When L12 Fe3Ga in Pm-3m (+1.5% shear, axes [001] and [110]) is calculated with HSE06, the lowest ω_opt(Γ) (< 0 if imaginary) is 190.2 cm⁻¹.
When C54 TiGe2 in Fddd is calculated with r2SCAN+SOC, the electronic density of states near the Fermi level (within about 0.2 eV) is 0.333 states/eV per atom.
When Pt2CuAg5 in I4/mmm is calculated with HSE06, the formation energy from the elements is -0.01 eV atom⁻¹.
We ran PBEsol on BaPdHgGa in R3m and found that its theoretical E_gap is 0.00 eV.
When CsCd2BO3BrCl in R3 is calculated with Hartree-Fock, the lowest ω_opt(Γ) (< 0 if imaginary) is 25.30 cm⁻¹.
We ran r2SCAN on FrAgCu2Se2 in C2/m (+2% biaxial strain in the (010) plane, other dimensions held) and found that its static ε_r is 6.7.
When Co2AgAl2 in Cm is calculated with HISS, the electronic density of states near the Fermi level (within about 0.4 eV) is 0.235 states/eV per atom, the spin polarization P close to the Fermi level is -0.16 % and the maximum spin magnetic moment on a single atom is 1.956 μB.
We ran r2SCAN on ordered Sc0.25In0.375Ga0.375N in P3m1 (remark: without LO-TO splitting) and found that its highest optical phonon frequency at Γ is 707 cm⁻¹.
We ran r2SCAN on Ba2ZnO2I2 in C2/m (on the lattice of Sr2ZnO2I2) (remark: doubtful: two programs disagree under PBEsol) and found that its ⟨d⟩ from the Ba site to its 3 NNs is 2.561 Å.
When MgHfZrIn3 in I4/mmm is calculated with optB86b-vdW, the theoretical E_gap is 0.00 eV.
When Sn2TaNbO7 in Cm is calculated with PBEsol, the bulk modulus K is 81 GPa.
We ran SevenNet-0 (machine-learned potential) on In2CuO4 in P4/ncc (in the Bi2CuO4 lattice) (remark: without LO-TO splitting) and found that its highest optical phonon frequency at Γ is 468 cm⁻¹.
When Rb5NaS2Te in P4/mmm is calculated with HSE06, the theoretical E_gap is 2.52 eV.
When Pt3S8 in R-3 is calculated with HSE06, the atomic volume is 18.1 Å³ per atom.
We ran HSE06 on ordered Rb0.5K0.5LiS in P4mm and found that its theoretical direct gap E_g,dir is 4.012 eV.
When SnAs2Se2Te2 in R3m is calculated with rVV10, the lowest ω_opt(Γ) (< 0 if imaginary) is -48.63 cm⁻¹.
We ran r2SCAN+D3(BJ) on SiP in P-3m1 ((0001) plane strained biaxially by -1%) and found that its atomic volume is 20.2 Å³ per atom. As measured, unstrained SiP (Cmc21) has a volume of 20.64 Å³/atom (293 K, diffraction).
We ran LDA on ordered Rb1.5K1.5TeF in Fmmm and found that its m_e* is 0.24 mₑ.
When Ga2Al4P3As3 in P3m1 is calculated with PET-MAD-S 1.6 (machine-learned potential) (remark: without LO-TO splitting), the highest optical phonon frequency at Γ is 459 cm⁻¹.
When SrZnSi2N4 in I-4 (on the lattice of CaZnSi2N4) is calculated with HSE12s, the theoretical E_gap is 3.80 eV.
We ran r2SCAN on ScMnNi4 in F-43m and found that its magnetic moment is 0.93 μB/atom.
We ran PBEsol on Sc3ZnAl3Ge2 in P-62m and found that its theoretical E_gap is 0.00 eV.
We ran LDA on PdAg in Fd-3m and found that its formation energy from the elements is -0.05 eV atom⁻¹.
We ran PET-OMAD-S (machine-learned potential) on Ag2HgGeS2Se2 in Fmm2 (remark: without LO-TO splitting) and found that its highest optical phonon frequency at Γ is 335 cm⁻¹.
We ran WC on TeO3 in P6322 and found that its atomic volume is 10.9 Å³ per atom. Measurements on TeO3 (R-3c) find a volume of 11.27 Å³/atom (diffraction).
When Bi2GeO5 in Cmc21 is calculated with SG4, the theoretical E_gap is 2.33 eV. As measured, Bi2GeO5 (orthorhombic, Cmc21) has an optical gap of 3.35 eV (powder, nanostructure, from absorption edge near 370 nm, nanosheet microflowers, UV-vis diffuse reflectance).
When ordered BaS0.5Te0.5 in R3m is calculated with MS0, the atomic volume is 38.3 Å³ per atom.
We ran LDA on LiCuGa2Se2S2 in C2 and found that its formation energy from the elements is -0.77 eV atom⁻¹.
We ran optB88-vdW on Ga3Al3TeSe2S3 in P31m and found that its atomic volume is 24.7 Å³ per atom.
We ran r2SCAN on ordered AlAs0.25Sb0.75 in P3m1 (-1.5% strain applied along the [0001] axis) and found that its E_strain is 2.342 meV per atom and its uniaxial tensile stress (negative in compression) is -1.793 GPa.
We ran HSE06+D3(BJ) on ZnBiBr in Cmcm (on the lattice of ZnBiI) (remark: without LO-TO splitting) and found that its highest optical phonon frequency at Γ is 196 cm⁻¹.
We ran PBEsol on BaCuInSn2 in Imm2 (in the BaPtInSn2 lattice) and found that its intrinsic resistivity at 300 K is 25.5 uOhm cm.